Formula & Symmetry & Case & expt. & Functional & Remark & Result \\
\hline
InTi₂Hf₃ & - & (010) slab, ~13 Å thick ({110} of the parent tetragonal lattice) & - & DFT (PBEsol) & - & length of lattice vector a 4.193 Å; lattice constant b 4.283 Å; avg. NN distance r_NN 2.945 Å; height difference Δz between the highest and lowest atoms 10.89 Å \\
MnKSbCl₆ & P312, No. 149 & neutral Cu interstitial (Cuᵢ), 27 atoms per supercell & - & hybrid DFT (HSE06) & doubtful & calculated maximum gap around the Fermi energy 1.680 eV \\
UCo & I213 & - & volume = 16.05 Å³/atom (diffraction) & MACE-MPA-0 (machine-learned potential) & - & volume 15.7 Å³ per atom \\
PtCaP & P2₁3, No. 198 & neutral P-site vacancy (V_P), 24-atom supercell, referenced to the pure elements & - & MACE-MPA-0 (machine-learned potential) & - & formation enthalpy 1.85 eV \\
Cd₂Mg₂S₃Se & P3m1, No. 156 & Cl atom occupying a S lattice site (Cl_S) (site 2 of 3), 1 in every 12 substituted & - & PET-OMat-S (machine-learned potential) & - & substitutional energy 0.18 eV \\
Zr3TiPt4Pd8 & I4/mmm & - & - & EAM (force field) & - & volume 16.8 Å³ per atom \\
NiLaSiN & P4/nmm, No. 129 & neutral Si on the Ni site (Si_Ni), 32 atoms per supercell & - & vdW-DF2 & - & density of states N(E) averaged over approximately E_F ± 0.4 eV 0.367 states/eV per atom \\
VSc₂AsO₈ & I4̄m2, No. 119 & - & - & mBEEF & - & electron effective mass m* 2.00 m_e \\
CuRuCaSrO₆ & R3, No. 146 & - & - & PBEsol+SOC & - & largest local spin magnetic moment μ_spin 1.054 Bohr magnetons; largest magnitude of the atomic orbital moment μ_L 0.054 Bohr magnetons \\
ZrScSi & P4/nmm, No. 129 & - & - & MACE-MPA-0 (machine-learned potential) & - & E_form -0.62 eV/atom \\
Ga₄In₄Se₅Te₃ & Pm, No. 6 & neutral Te on the Se site (Te_Se) (site 2 of 5), 32-atom supercell, referenced to the pure elements & - & DFT-LDA & doubtful: it includes the strain energy of another functional's geometry & formation enthalpy 0.40 eV \\
Nb3S4 & P63/m & Zr substituting for Nb, 1 in 12 & - & DFT (r2SCAN) & - & substitutional energy -1.13 eV \\